HSE06 predicts that CaPb4Se5 (I4/mmm) has a theoretical Eg^dir of 1.13 eV.
When GeO2 (rutile, P42/mnm) is measured, the band gap is 4.68 eV (10 K, optical absorption). When GeO2 (α) is measured, the density is 6.239 g/cm³. B3LYP predicts that germanium oxide (GeO2) (C2/c) has a theoretical Eg^dir of 5.37 eV, a calculated density of 4.22 g/cm^3 and an energy relative to competing phases of 46 meV atom⁻¹.